Calculated properties

ordered W₀.₂₅Mo₀.₇₅Se₂ (space group Pmm2); DFT-HSE06; calculated widest gap in the density of states around EF 1.259 eV; calculated energy separation between the highest filled and lowest empty states 1.259 eV
ordered Sn₀.₂₅Ge₀.₂₅Si₀.₅O₂ (space group Immm), tantalum replacing tin, on 1 of 4 sublattice sites; DFT-PBEsol; calculated widest gap in the density of states around EF 2.382 eV; calculated energy separation between the highest filled and lowest empty states 0.000 eV
ordered In₀.₅Ga₀.₅AlO₃ (space group Cm), neutral oxygen-site vacancy (next to 2 Al and 1 Ga), supercell of 30 atoms; WC; calculated widest gap in the density of states around EF 1.961 eV; calculated energy separation between the highest filled and lowest empty states 1.961 eV
perovskite KMgF₃ (space group Pm3̄m), silver replacing potassium, on 1 of 7 sublattice sites; BLYP; calculated widest gap in the density of states around EF 4.495 eV; calculated energy separation between the highest filled and lowest empty states 4.495 eV
willemite-II Si3N4 (space group I-43d), C substituting for N, 1 in 16; mBJ (remark: doubtful); calculated widest gap in the density of states around EF 2.488 eV; vs observed: undoped Si3N4 (amorphous): band gap 5.0 eV (stoichiometric)
scheelite-type LuVO4 (space group I41/a); DFT-PBE; calculated widest gap in the density of states around EF 2.489 eV; calculated energy separation between the highest filled and lowest empty states 2.489 eV; vs observed: LuVO4 (I41/amd): band gap 3.76 eV (optical absorption)
LiMnF3 (space group R-3); r2SCAN0; calculated widest gap in the density of states around EF 6.973 eV; calculated energy separation between the highest filled and lowest empty states 6.973 eV; max. atomic spin moment ms 4.656 Bohr magnetons
chalcopyrite CdGeP₂; DFT-PBEsol; calculated widest gap in the density of states around EF 0.802 eV; calculated energy separation between the highest filled and lowest empty states 0.802 eV; vs observed: band gap 1.72 eV (chalcopyrite, 300 K, direct, undoped)
ordered Hf₀.₂₅Zr₀.₇₅O₂ (space group Pmm2); HSE06@PBE; calculated widest gap in the density of states around EF 6.171 eV; calculated energy separation between the highest filled and lowest empty states 6.171 eV
ordered W₀.₅Mo₀.₅Se₂ (space group P6̄m2); DFT-r2SCAN; calculated widest gap in the density of states around EF 1.018 eV; calculated energy separation between the highest filled and lowest empty states 1.018 eV; vs observed: W0.5Mo0.5Se2 (monolayer, P63/mmc): optical gap 1.57 eV (monolayer, 300 K, photoluminescence)
Na₂Te (space group Fm3̄m), neutral tellurium interstitial, supercell of 24 atoms; HSE06@PBE; calculated widest gap in the density of states around EF 1.945 eV; calculated energy separation between the highest filled and lowest empty states 1.945 eV
ordered Al₁.₅Ga₀.₅O₃ (space group Cm), silicon replacing aluminum (site 1 of 3), on 1 of 9 sublattice sites; DFT-r2SCAN; calculated widest gap in the density of states around EF 4.309 eV; calculated energy separation between the highest filled and lowest empty states 0.000 eV; vs observed: Al1.5Ga0.5O3 (alloy, R-3c): band gap 7.88 eV (film, XPS energy-loss onset)
ordered Si₂.₅Ge₀.₅N₄ (space group Pm), oxygen replacing nitrogen (site 2 of 8), on 1 of 16 sublattice sites; revPBE; calculated widest gap in the density of states around EF 3.464 eV; calculated energy separation between the highest filled and lowest empty states 0.000 eV
CaCuF₄ (space group I4/mcm), sulfur replacing fluorine, on 1 of 16 sublattice sites; DFT-PBE; calculated widest gap in the density of states around EF 3.253 eV; calculated energy separation between the highest filled and lowest empty states 0.000 eV
ordered Zr₀.₅Ti₀.₅O₂ (space group I4̄m2), hafnium replacing zirconium, on 1 of 5 sublattice sites; LDA+U; calculated widest gap in the density of states around EF 2.401 eV; calculated energy separation between the highest filled and lowest empty states 2.401 eV; vs observed: undoped Zr0.5Ti0.5O2 (alloy, Pbcn): band gap 3.65 eV (diffuse reflectance at room temperature)
RuSe₂ (space group Pnnm); HSE03; calculated widest gap in the density of states around EF 1.163 eV; calculated energy separation between the highest filled and lowest empty states 1.163 eV; vs observed: RuSe2 (Pa-3): optical gap 1.0 eV (300 K, direct)
α-quartz SiO2 (space group P3221), neutral O interstitial, 27-atom cell; HSE06@PBE; calculated widest gap in the density of states around EF 7.335 eV; calculated energy separation between the highest filled and lowest empty states 7.335 eV; vs observed: undoped SiO2 (quartz, P3121): band gap 9.0 eV (approximate)
ordered Sn₀.₁Si₀.₄Ge₀.₅ (space group I4̄), neutral hydrogen interstitial, supercell of 40 atoms; DFT-PBEsol; calculated widest gap in the density of states around EF 0.452 eV; calculated energy separation between the highest filled and lowest empty states 0.000 eV
ordered Zn₀.₅Mg₀.₅Se₀.₅Te₀.₅ (space group P3m1), neutral tellurium-site vacancy, supercell of 36 atoms; HSE06@PBE; calculated widest gap in the density of states around EF 1.221 eV; calculated energy separation between the highest filled and lowest empty states 1.221 eV
BTaO4 (space group I41/amd); WC; calculated widest gap in the density of states around EF 3.465 eV; calculated energy separation between the highest filled and lowest empty states 3.465 eV
BiSb₃Te₆, neutral tellurium-site vacancy (site 5 of 6) in a sheet, supercell of 20 atoms; DFT-HSE06; calculated widest gap in the density of states around EF 0.679 eV; calculated energy separation between the highest filled and lowest empty states 0.679 eV
ordered WSe₁.₇₅Te₀.₂₅ (space group P3m1), bismuth replacing selenium (site 2 of 7), on 1 of 21 sublattice sites; DFT-r2SCAN; calculated widest gap in the density of states around EF 0.473 eV; calculated energy separation between the highest filled and lowest empty states 0.000 eV
wurtzite CdSe (space group P6₃mc), neutral selenium-site vacancy, supercell of 36 atoms; HSE06@PBE; calculated widest gap in the density of states around EF 2.036 eV; calculated energy separation between the highest filled and lowest empty states 2.036 eV; vs observed: undoped CdSe (P63mc): band gap 1.7 eV (300 K)
CaZn₂P₂ (space group C2/m), with +1.5% equibiaxial strain applied parallel to (112̄0); DFT-PBE; calculated widest gap in the density of states around EF 0.717 eV; calculated energy separation between the highest filled and lowest empty states 0.717 eV